crystal, symmetry, functional, result, measured
Tl₂TeI₆, No. 14, BEEF-vdW, unit cell dimension a 8.193 Å; unit-cell edge length b 8.746 Å; unit-cell parameter c 14.224 Å; unit-cell angle β 124.49 deg, "a = 7.765, b = 8.174, c = 13.756 Å (X-ray powder diffraction, on the paper's own axes)"
L12 ErPt₃, -, optB88-vdW, unit cell dimension a 4.101 Å, a = 4.052 Å (X-ray powder diffraction)
full-Heusler Ru₂TiSi, -, r2SCAN meta-GGA, unit cell dimension a 5.960 Å, "a = 5.96 Å (L2_1, powder, XRD Rietveld refinement)"
rhodochrosite (MnCO3), R-3c, BLYP, unit cell dimension a 4.849 Å; unit-cell parameter c 16.058 Å, "a = 4.777, c = 15.664 Å (calcite type (rhodochrosite), 299 K, X-ray diffraction)"
orthorhombic calcium metagermanate perovskite, -, PBE0, unit cell dimension a 5.281 Å; unit-cell edge length b 7.440 Å; unit-cell parameter c 5.255 Å, "a = 5.27, b = 7.447, c = 5.261 Å (single crystal, 295 K, single-crystal X-ray diffraction, on the paper's own axes)"
strontium magnesium fluoride, No. 4, vdW-DF3-opt2, unit cell dimension a 7.492 Å; unit-cell edge length b 16.942 Å; unit-cell parameter c 7.805 Å; unit-cell angle β 104.96 deg, -
iridium triantimonide, No. 204, HSE06 hybrid DFT, unit cell dimension a 9.273 Å, a = 9.253 Å
L21 Co₂FeGa, -, HSE06+D3, unit cell dimension a 5.661 Å, a = 5.737 Å
perovskite KZnF3, Pm-3m, optB86b-vdW, unit cell dimension a 4.075 Å, "a = 4.055 Å (cubic perovskite, X-ray diffraction)"
BaY₂ZnO₅, No. 62, BLYP, unit cell dimension a 12.548 Å; unit-cell edge length b 5.810 Å; unit-cell parameter c 7.237 Å, "a = 12.337, b = 5.709, c = 7.07 Å (powder X-ray Rietveld refinement, on the paper's own axes)"
Cs₂CuNbSe₄, No. 70, optB88-vdW, unit cell dimension a 5.821 Å; unit-cell edge length b 14.493 Å; unit-cell parameter c 25.305 Å, "a = 5.804, b = 14.486, c = 25.418 Å (293 K, diffraction, on the paper's own axes)"
manganese orthosilicate, No. 62, B3LYP, unit cell dimension a 10.707 Å; unit-cell edge length b 6.302 Å; unit-cell parameter c 4.930 Å, "a = 10.599, b = 6.253, c = 4.901 Å (neutron powder diffraction, on the paper's own axes)"
chalcopyrite cadmium germanium arsenide, -, revTPSS, unit cell dimension a 5.990 Å; unit-cell parameter c 11.289 Å, "a = 5.945, c = 11.215 Å (tetragonal chalcopyrite, high-resolution XRD)"
vacancy-ordered double perovskite rubidium hexabromostannate, No. 225, AM05, unit cell dimension a 10.925 Å, "a = 10.577 Å (single crystal, 101 K, single-crystal X-ray diffraction)"
Li₂EuGeS₄, No. 121, revPBE+D3, unit cell dimension a 6.449 Å; unit-cell parameter c 7.428 Å, "a = 6.545, c = 7.696 Å"
B2 nickel monoaluminide, -, DFT (PBEsol), unit cell dimension a 2.862 Å, a = 2.88 Å
ScAu₂, No. 139, revTPSS, unit cell dimension a 3.507 Å; unit-cell parameter c 8.740 Å, "a = 3.508, c = 8.725 Å (MoSi2 type)"
DyCuGe, No. 186, revPBE+D3, unit cell dimension a 4.216 Å; unit-cell parameter c 6.963 Å, "a = 4.231, c = 7.179 Å (polycrystal, 300 K, powder XRD)"
carlinite (thallium(I) sulfide), -, rVV10, unit cell dimension a 12.576 Å; unit-cell parameter c 18.136 Å, "a = 12.2, c = 18.17 Å (distorted anti-CdI2 type)"
hexagonal magnesium diboride, -, r²SCAN0, unit cell dimension a 3.070 Å; unit-cell parameter c 3.485 Å, "a = 3.086, c = 3.524 Å (hexagonal)"
δ-titanium hydride, -, r²SCANh, unit cell dimension a 4.391 Å, a = 4.44 Å (fcc)
rocksalt lithium bromide, No. 225, HSE06 hybrid DFT, unit cell dimension a 5.477 Å, "a = 5.49 Å (NaCl structure, x-ray diffraction)"
cubic calcium titanate, -, RPBE, unit cell dimension a 3.916 Å, "a = 3.85 Å (cubic perovskite, pseudocubic)"
MgAgAs-type ErPdSb, -, r2SCAN meta-GGA, unit cell dimension a 6.520 Å, "a = 6.472 Å (single crystal, single-crystal X-ray diffraction)"
STGS, No. 150, r²SCAN+D3, unit cell dimension a 8.271 Å; unit-cell parameter c 5.066 Å, "a = 8.293, c = 5.078 Å (diffraction)"
A15 Zr₃Au, No. 223, SCAN, unit cell dimension a 5.482 Å, a = 5.482 Å (A15)
CsPbI₂Br, No. 62, revPBE, unit cell dimension a 9.245 Å; unit-cell edge length b 12.090 Å; unit-cell parameter c 9.017 Å, -
Cu₆Sn₅, No. 15, BLYP, unit cell dimension a 11.413 Å; unit-cell edge length b 7.582 Å; unit-cell parameter c 10.250 Å; unit-cell angle β 98.55 deg, "a = 11.022, b = 7.282, c = 9.827 Å (on the paper's own axes)"
zincblende cadmium telluride, -, HSE06 hybrid DFT, unit cell dimension a 6.565 Å, a = 6.482 Å (zinc blende)
Laves phase RbBi₂, -, PBE+D3, unit cell dimension a 9.545 Å, a = 9.609 Å (C15)
L12 ScPt₃, -, r²SCANh, unit cell dimension a 3.969 Å, a = 3.958 Å (ordered Cu3Au type)
Tb₄GaSbS₉, No. 41, MS2, unit cell dimension a 13.474 Å; unit-cell edge length b 13.774 Å; unit-cell parameter c 14.085 Å, "a = 13.53, b = 13.85, c = 14.05 Å (293 K, diffraction, on the paper's own axes)"